formula  space group  system  measured  method  remark  result
Cs2CaO2  Ibam  -  -  DFT (r2SCAN)  -  calculated band gap 2.72 eV
Cu2Al3AsSe4  I-4m2  -  -  DFT (PBEsol)  -  density 4.61 g/cm³
MnBO3  R-3  -  -  r2SCAN+rVV10  the magnetic order is undecided  net moment 0.20 μB/atom
CuCdPS4  P-42c  -  -  hybrid DFT (HSE06)  -  calculated band gap 3.05 eV
Mg2RhH5  I4mm  -  -  hybrid DFT (HSE06)  -  calculated least direct gap 2.69 eV
Tl2PbBr6  Fm-3m  -  -  HSEsol  -  net moment 0.00 μB/atom
KFe3GeO7  P3  -  -  DFT (r2SCAN)  -  volume 13.0 Å³/atom
LuCo2B6  Immm  compare: mixture  -  DFT (PBEsol)  -  volume in PBEsol 8.48 Å³ per atom; formation energy in PBEsol -0.509 eV per atom
ZnMnTe2  P-4m2  -  -  DFT (r2SCAN)  -  volume 29.9 Å³/atom
Lu2Pd4ZnSn  I4_1/amd  -  -  DFT (PBE)  -  density 10.89 g/cm³; energy above competing phases 16 meV/atom; cohesive energy 4.23 eV/atom; states at Fermi level 0.48 per eV per atom
CsKAu2S4  P4/m  -  -  DFT (r2SCAN)  -  energy of formation -0.70 eV/atom
dimagnesium silicide  Fm-3m  -  volume = 21.34 Å³/atom (diffraction)  r2SCANh  -  volume 21.1 Å³/atom
hexagonal trisodium antimonide  -  -  -  r2SCAN+rVV10  -  net moment 0.00 μB/atom
BaFePdAs2  I4/mmm  transition: Néel  -  PBE force theorem, mean field  -  mean-field Néel temperature by the force theorem 550 K
SrMg4PbSb2  R-3m  no spin  -  DFT (r2SCAN)  -  energy of formation -0.65 eV/atom
KNb3O4N2  Amm2  -  -  r2SCAN+rVV10  -  energy of formation -1.86 eV/atom
Mn2Fe2Al  I4/mmm  -  -  DFT (r2SCAN)  -  density 6.37 g/cm³; energy above competing phases 93 meV/atom; cohesive energy 3.93 eV/atom; states at Fermi level 0.78 per eV per atom
Ti3B2  P4/mbm  -  -  DFT (r2SCAN)  -  shear modulus 136 GPa; Young's modulus 325 GPa
europium diselenide  I4/mcm  -  saturation moment per atom = 2.333 μB (tetragonal, single crystal, in a saturating field, 2 K, isothermal magnetisation)  DFT (r2SCAN)  the magnetic order is undecided  net moment 2.33 μB/atom
vanadium(IV) fluoride  Pmna  -  -  r2SCAN+rVV10  -  largest atomic moment 0.74 μB; magnetisation 0.00 T; lead of parallel spins over the best other order -10 meV per magnetic atom
half-Heusler LiMgP  F-43m  -  -  DFT (r2SCAN)  -  density 1.93 g/cm³; energy above competing phases -89 meV/atom; cohesive energy 3.13 eV/atom
LiMnPdGe  F-43m  -  -  DFT (r2SCAN)  -  energy of formation -0.45 eV/atom
KBiF4  P2_1  -  -  PBE0  -  net moment 0.00 μB/atom
PdGeTeO6  P312  -  -  hybrid DFT (HSE06)  -  largest atomic moment 1.44 μB; magnetisation 0.00 T; lead of parallel spins over the best other order -25 meV per magnetic atom